Computed values

| formula | space group | case | method | remark | result | experiment |
|---|---|---|---|---|---|---|
| Nb5Mo | P-3m1, trigonal | - | WC | without LO-TO splitting | top zone-centre optical mode 237 cm^-1 | - |
| Ag3AsS4 | Pmn21 | at 1.5 GPa | HSE06 | - | a-axis lattice constant 7.799 angstrom; cell parameter along the b axis 6.940 angstrom; lattice parameter c 6.600 angstrom; density 4.897 g cm⁻³; average nearest-neighbour interatomic distance 2.303 angstrom; min. As–1NN distance 2.166 angstrom | Ag3AsS4 (Pmn21): a = 7.801, b = 6.973, c = 6.567 Å (diffraction, on the paper's own axes) |
| AgAl4 | R-3m | - | PBEsol | - | cell volume per atom 16.2 Å³/atom | - |
| TaPd6Zn | P4/mmm, tetragonal | pressurized to 3 GPa | PET-OMat-S (machine-learned potential) | - | cell volume per atom 15.0 Å³/atom | - |
| Cu2ZnSiSe4 | Pmn21, orthorhombic | - | LDA | - | strong-absorption edge at α = 10 × 10⁴ cm⁻¹ 2.154 eV; spectral reflectance at 589 nm 32.25 %; refractive index at 589 nm 3.574; k at 589 nm 0.424; refractive index at 193 nm 1.917; k at 193 nm 2.062 | - |
| FeCl2F6 | R-3, rhombohedral | - | rev-vdW-DF2 | doubtful: the average over energy may be far from the value at the Fermi level itself, and can even change the other way | electronic density of states near the Fermi level (within about 0.2 eV) 0.575 states/eV per atom | - |
| CdFe2O4 | Imma, orthorhombic | - | HSE06 | - | computed bandgap 2.59 eV | CdFe2O4 (Fd-3m): band gap 2.3 eV (n-type) |
| HfTi2GeO8 | Cmmm, orthorhombic | - | r2SCAN | - | elastic Debye temperature θ_D 671.0 K | - |
| post-perovskite CaPtO3 | - | [100]–[010] shear strain: +2.25% | r2SCAN | - | computed bandgap 1.56 eV | - |
| C12H36Br2P4Tc | I-42m, tetragonal | pressurized to 2 GPa | rVV10 | - | net magnetization 0.02 μ_B/atom | - |
| PbTi2SnO6 | Amm2, orthorhombic | - | SevenNet-l3i5 (machine-learned potential) | - | cell volume per atom 14.3 Å³/atom | - |
| C4OS5 | Pc | at 4 GPa | rVV10 | - | directionally averaged hole effective mass (harmonic mean) 1.461 mₑ | - |
| CoRuF6 | P312, trigonal | - | PBEsol | - | heat of formation -1.70 eV/atom | - |
| Pd3RuTe6 | Cm, monoclinic | - | PBEsol | - | electronic density of states near the Fermi level (within about 0.2 eV) 0.554 states/eV per atom | - |
| Hg5MgSe5Te | Pmm2, orthorhombic | - | PET-OMAD-S (machine-learned potential) | - | cell volume per atom 29.4 Å³/atom | - |
| CaPb3Ge2O8 | C2 | - | HSE06 | - | min. Ca–1NN distance 2.370 angstrom; longest Ca bond length in the first coordination shell 2.504 angstrom | - |
| CrPt6Al | P4/mmm, tetragonal | - | PBEsol | - | net magnetization 0.31 μ_B/atom | - |
| VFeCoAg | Pmmm, orthorhombic | - | MVS | doubtful | electronic density of states near the Fermi level (within about 0.2 eV) 0.860 states/eV per atom; average Fermi velocity 2.067 10⁵ m/s; spin polarization near the Fermi level -63.98 %; largest single-site spin moment (m_max) 2.550 μB | - |
| C2N2Se3 | Pnma, orthorhombic | - | HSE06+D3(BJ) | - | computed E_g^dir 3.018 eV | - |
| RbKTiCl6 | I-4, tetragonal | - | HSE06 | - | cell volume per atom 28.4 Å³/atom | - |
| La3Sb2Te | P-3m1 | - | LDA | - | electronic density of states near the Fermi level (within about 0.2 eV) 0.315 states/eV per atom | - |
| tetragonal BiFeO3 | - | +1.2% axial strain in the [110] direction | HSE06 | - | largest single-site spin moment (m_max) 4.085 μB | unstrained BiFeO3 (R3c): ordered moment 3.75 μB (for Fe) |
| Ti6InGaN2 | P4/mmm, tetragonal | - | r2SCAN | - | density 5.839 g cm⁻³; average nearest-neighbour interatomic distance 2.225 angstrom; a-axis lattice constant 4.179 angstrom; lattice parameter c 8.139 angstrom; Ga-site bond length averaged over the 12 nearest neighbours 2.858 angstrom | - |
| zincblende BeTe | - | +1.2% axial strain in the [110] direction | WC | - | CBM effective mass 0.35 mₑ | - |
| Co3Cu | Pmmn, orthorhombic | - | PBEsol | - | density 9.382 g cm⁻³; average nearest-neighbour interatomic distance 2.459 angstrom; a-axis lattice constant 4.021 angstrom; cell parameter along the b axis 4.941 angstrom; lattice parameter c 4.283 angstrom; Cu-site bond length averaged over the 12 nearest neighbours 2.470 angstrom | - |
| ordered MoS0.5Te1.5 | Pm, monoclinic | - | r2SCAN+rVV10 | - | mean distance between the Mo site and its first-shell neighbors 2.390 angstrom | - |
| Cr7Ga | I4/mmm, tetragonal | - | PBEsol | doubtful | min. optical phonon freq. at Γ (imag. as negative) 176.7 cm^-1 | - |
| Hg6Se4TeS | C222, orthorhombic | in the Cd6Se4TeS lattice | r2SCAN | - | computed bandgap 0.00 eV | - |
| NaPbCoH6 | F-43m, cubic | - | HSE06 | - | density 5.239 g cm⁻³; average nearest-neighbour interatomic distance 1.770 angstrom; a-axis lattice constant 7.206 angstrom; Pb-site bond length averaged over the 12 nearest neighbours 2.561 angstrom | - |
| Ca2MgRh2 | Immm, orthorhombic | - | BEEF-vdW | - | electronic density of states near the Fermi level (within about 0.2 eV) 0.468 states/eV per atom | - |
| Pb2Mg2SSe3 | P4mm, tetragonal | - | BEEF-vdW | - | cell volume per atom 25.8 Å³/atom | - |
| Ti3Mo2C2N3 | R3m, rhombohedral | pressurized to 12 GPa | PBEsol | - | cell volume per atom 9.4 Å³/atom | - |